r2SCAN+U+rVV10 run on V2O4F in C2/m finished: largest atomic moment = 0.45 μB, magnetisation = 0.00 T, lead of parallel spins over the best other order = -72 meV per magnetic atom
r2SCAN+U run on CuTa2O6 in P21/c finished: largest atomic moment = 0.75 μB, magnetisation = 0.00 T, lead of parallel spins over the best other order = -5.2 meV per magnetic atom
r2SCANh run on Cu3V4WO16 in P-1, No. 2 (remark: the magnetic order is undecided) finished: largest atomic moment = 0.74 μB, magnetisation = 0.05 T, lead of parallel spins over the best other order = -3 meV per magnetic atom
DFT (r2SCAN) run on V4P3N in P63/mmc, No. 194 (remark: the magnetic order is undecided) finished: largest atomic moment = 0.25 μB, magnetisation = 0.00 T, size of the spin polarisation at Fermi level = 0.00 %, lead of parallel spins over the best other order = 0.0 meV per magnetic atom
DFT (r2SCAN) run on Cu3Au-type MnPt3 finished: largest atomic moment = 4.06 μB, magnetisation = 0.89 T, size of the spin polarisation at Fermi level = 22 %, lead of parallel spins over the best other order = 29 meV per magnetic atom [experiment: ordered moment 3.6 μB (for Mn), saturation magnetisation 0.5 T (AuCu3 type, 293 K)]
r2SCAN+U run on β-BiFeO3 in Pnma, No. 62 finished: largest atomic moment = 3.95 μB, magnetisation = 0.00 T, lead of parallel spins over the best other order = -197.4 meV per magnetic atom [experiment: BiFeO3 (R3c): saturation magnetisation 0.01488 T (film, 298 K, weak ferromagnetism, maximum field 2387 kA/m); BiFeO3 (rhombohedrally distorted perovskite, R3c): ordered moment 4.11 μB (single crystal, for Fe)]
DFT (r2SCAN) run on L12 Ni3Pd in Pm-3m, No. 221 finished: largest atomic moment = 0.88 μB, magnetisation = 0.67 T, size of the spin polarisation at Fermi level = 78 %, lead of parallel spins over the best other order = 89 meV per magnetic atom [experiment: Ni0.75Pd0.25 (alloy, Fm-3m): saturation moment per atom 0.59 μB]
DFT (r2SCAN) run on pyrite-type RuO2 finished: largest atomic moment = 0.57 μB, magnetisation = 0.00 T, size of the spin polarisation at Fermi level = 0.00 %, lead of parallel spins over the best other order = -6 meV per magnetic atom
DFT (r2SCAN) run on Fe8Co7Cu in Pm-3m finished: largest atomic moment = 3.08 μB, magnetisation = 2.33 T, size of the spin polarisation at Fermi level = 18 %, lead of parallel spins over the best other order = 107 meV per magnetic atom
DFT (r2SCAN) run on Ca3GaO in Pm-3m, No. 221 finished: largest atomic moment = 0.22 μB, magnetisation = 0.00 T, size of the spin polarisation at Fermi level = 0.00 %, lead of parallel spins over the best other order = -12 meV per magnetic atom
DFT (r2SCAN) run on Ti6Fe15Si7 in R-3 (remark: the magnetic order is undecided) finished: largest atomic moment = 2.92 μB, magnetisation = 0.15 T, size of the spin polarisation at Fermi level = 100 %, lead of parallel spins over the best other order = -1 meV per magnetic atom
DFT (r2SCAN) run on AgPbZn2O4 in I-42m, No. 121 (remark: the magnetic order is undecided) finished: largest atomic moment = 0.15 μB, magnetisation = 0.08 T, size of the spin polarisation at Fermi level = 50 %
r2SCAN+U run on Ca8Cr3RhV4O24 in P-1 finished: largest atomic moment = 2.28 μB, size of the spin polarisation at Fermi level = 100 %, lead of parallel spins over the best other order = -26 meV per magnetic atom
DFT (r2SCAN) run on Fe2Co in C2/m, No. 12 finished: largest atomic moment = 3.00 μB, magnetisation = 2.49 T, size of the spin polarisation at Fermi level = 16 %, lead of parallel spins over the best other order = 173 meV per magnetic atom [experiment: Fe2Co (phase not stated): saturation magnetisation 2.43 T (298 K, saturation induction, approximate composition)]
DFT (r2SCAN) run on CaNi2O4 in P21/m finished: largest atomic moment = 0.77 μB, magnetisation = 0.00 T, lead of parallel spins over the best other order = -82 meV per magnetic atom
hybrid DFT (HSE06) run on rutile-type IrO2 finished: largest atomic moment = 0.44 μB, magnetisation = 0.36 T